First-principles data

crystal & symmetry & system & theory & remark & result & experimental value \\
\hline
Al7Pd2Y3 & R-3m, no. 166 & +2% uniaxial strain along [0001] & r2SCAN & - & a 5.458 Å; c lattice constant 26.48 Å; ρ_calc 4.873 g/cm³; average nearest-neighbor distance 2.758 Å; distance from palladium to the closest atom in its first coordination shell 2.587 Å; longest center-to-vertex distance in the Pd coordination polyhedron 2.647 Å & - \\
NiSbSe4 & C2/m, no. 12 & at 1 GPa & r2SCAN+rVV10 & - & a 11.49 Å; unit-cell parameter b 3.670 Å; c lattice constant 6.320 Å; ρ_calc 6.292 g/cm³; average nearest-neighbor distance 2.469 Å; distance from selenium to the closest atom in its first coordination shell 2.414 Å & - \\
SnY3Mg2 & P-3m1, no. 164 & +1.2% biaxial strain in the (0001) plane & r2SCAN & - & a 5.384 Å; c lattice constant 6.519 Å; ρ_calc 4.404 g/cm³; average nearest-neighbor distance 3.191 Å; distance from yttrium to the closest atom in its first coordination shell 3.160 Å; longest center-to-vertex distance in the Y coordination polyhedron 3.825 Å & - \\
GeSi12C & R3m, no. 160 & +0.5% biaxial strain in the (0001) plane & r2SCAN & - & a 3.783 Å; c lattice constant 64.61 Å; ρ_calc 2.623 g/cm³; average nearest-neighbor distance 2.267 Å; distance from silicon to the closest atom in its first coordination shell 1.911 Å; longest center-to-vertex distance in the Si coordination polyhedron 2.396 Å & - \\
ordered Ta1.25Nb0.75MnIn & I4mm, no. 107 & - & r2SCAN & - & a 5.902 Å; c lattice constant 15.59 Å; ρ_calc 11.39 g/cm³; average nearest-neighbor distance 2.691 Å; distance from niobium to the closest atom in its first coordination shell 2.617 Å; longest center-to-vertex distance in the Nb coordination polyhedron 3.141 Å & - \\
AlCoPt & C2/m, no. 12 & - & PBEsol & - & a 8.025 Å; unit-cell parameter b 3.834 Å; c lattice constant 5.157 Å; ρ_calc 12.05 g/cm³; average nearest-neighbor distance 2.548 Å; angle between the a and c axes of the conventional cell 102.7 deg & - \\
ZrGe5N8 & I-4, no. 82 & - & r2SCAN & - & a 6.984 Å; c lattice constant 6.920 Å; ρ_calc 5.574 g/cm³; average nearest-neighbor distance 1.857 Å & - \\
perovskite NiLaO3 & R-3c, no. 167 & - & r2SCAN & - & a 5.425 Å; c lattice constant 13.08 Å; ρ_calc 7.337 g/cm³; average nearest-neighbor distance 2.034 Å; distance from oxygen to the closest atom in its first coordination shell 1.923 Å; longest center-to-vertex distance in the O coordination polyhedron 1.923 Å & a = 5.454, c = 13.106 Å (diffraction), density = 7.219 g/cm³ (rhombohedral) \\
Ni3S & C2/m & - & r2SCAN & - & a 7.913 Å; unit-cell parameter b 3.510 Å; c lattice constant 6.928 Å; ρ_calc 7.395 g/cm³; average nearest-neighbor distance 2.191 Å; angle between the a and c axes of the conventional cell 103.7 deg & - \\
W7Ti2 & P-3m1, no. 164 & +2.4% uniaxial strain along [1-100] & r2SCAN & - & a 4.554 Å; c lattice constant 8.155 Å; ρ_calc 15.97 g/cm³; average nearest-neighbor distance 2.684 Å; distance from titanium to the closest atom in its first coordination shell 2.717 Å; longest center-to-vertex distance in the Ti coordination polyhedron 3.194 Å & - \\
TaHf3C2N2 & R-3m, no. 166 & - & r2SCAN & - & a 3.206 Å; c lattice constant 31.36 Å; ρ_calc 13.71 g/cm³; average nearest-neighbor distance 2.250 Å & - \\
carbon diselenide & Pnma, no. 62 & - & r2SCAN+D3(BJ) & doubtful & a 8.696 Å & - \\
VNb3 & Cmcm, no. 63 & - & r2SCAN & - & a 8.835 Å; unit-cell parameter b 9.397 Å; c lattice constant 3.249 Å; ρ_calc 8.117 g/cm³; average nearest-neighbor distance 2.717 Å & - \\
SiO2 & P6322 & -0.8% uniaxial strain along [0001] & HSE06 & - & a 5.107 Å; c lattice constant 8.484 Å; ρ_calc 2.082 g/cm³; average nearest-neighbor distance 1.601 Å; distance from oxygen to the closest atom in its first coordination shell 1.596 Å; longest center-to-vertex distance in the O coordination polyhedron 1.607 Å & unstrained SiO2 (tridymite, orthorhombic): density = 2.27 g/cm³; unstrained SiO2 (β-tridymite (intermediate), P6322): a = 5.01 Å \\
AlTi2BaO6 & Cm, no. 8 & +2% uniaxial strain along [001] & r2SCAN & - & a 9.178 Å; unit-cell parameter b 5.585 Å; c lattice constant 5.417 Å; ρ_calc 5.253 g/cm³; average nearest-neighbor distance 1.989 Å; distance from barium to the closest atom in its first coordination shell 2.458 Å & - \\
CoRu3Hf4 & Pmmm, no. 47 & +0.5% biaxial strain in the (001) plane & PBEsol & - & a 3.202 Å; unit-cell parameter b 4.524 Å; c lattice constant 8.945 Å; ρ_calc 13.79 g/cm³; average nearest-neighbor distance 2.736 Å; distance from cobalt to the closest atom in its first coordination shell 2.715 Å & - \\
Sc9Al3N2 & P-3m1 & - & r2SCAN & - & a 6.259 Å; c lattice constant 7.684 Å; ρ_calc 3.271 g/cm³; average nearest-neighbor distance 2.392 Å; distance from aluminum to the closest atom in its first coordination shell 3.127 Å; longest center-to-vertex distance in the Al coordination polyhedron 3.149 Å & - \\
ZnCs2Si & Cmcm, no. 63 & - & PBEsol & - & a 11.40 Å; unit-cell parameter b 7.766 Å; c lattice constant 6.506 Å; ρ_calc 4.144 g/cm³; average nearest-neighbor distance 3.013 Å & - \\
ScGe3O6H3 & R3m, no. 160 & at 6 GPa & r2SCAN & - & a 10.98 Å; c lattice constant 4.460 Å; ρ_calc 3.871 g/cm³; average nearest-neighbor distance 1.402 Å; distance from scandium to the closest atom in its first coordination shell 2.006 Å; longest center-to-vertex distance in the Sc coordination polyhedron 2.193 Å & - \\
Cd4PbSe2Te3 & I-4m2, no. 119 & - & r2SCAN & - & a 4.567 Å; c lattice constant 33.36 Å; ρ_calc 5.716 g/cm³; average nearest-neighbor distance 2.779 Å & - \\
Mn3P & Cmcm & -0.8% uniaxial strain along [010] & PBEsol & - & a 3.461 Å; unit-cell parameter b 14.71 Å; c lattice constant 3.461 Å; ρ_calc 7.381 g/cm³; average nearest-neighbor distance 2.252 Å; distance from manganese to the closest atom in its first coordination shell 2.205 Å & unstrained Mn3P (I-4): density = 6.7 g/cm³ \\
yttrium pentaphosphide & P21/m, no. 11 & +1% uniaxial strain along [100] & HSE06 & - & a 4.994 Å; unit-cell parameter b 9.356 Å; c lattice constant 5.326 Å; ρ_calc 3.327 g/cm³; average nearest-neighbor distance 2.290 Å; distance from phosphorus to the closest atom in its first coordination shell 2.153 Å & - \\
SrHfO3 & Cmcm & +1% uniaxial strain along [100] & HSE06 & - & a 5.982 Å; unit-cell parameter b 12.29 Å; c lattice constant 5.723 Å; ρ_calc 4.959 g/cm³; average nearest-neighbor distance 2.036 Å; distance from oxygen to the closest atom in its first coordination shell 1.857 Å & unstrained SrHfO3 (orthorhombic perovskite, Pnma): density = 7.6 g/cm³ \\
NiCo6Ti5 & Immm, no. 71 & at 1.5 GPa & r2SCAN & - & a 3.982 Å; unit-cell parameter b 6.201 Å; c lattice constant 11.87 Å; ρ_calc 7.383 g/cm³; average nearest-neighbor distance 2.447 Å; distance from nickel to the closest atom in its first coordination shell 2.593 Å & - \\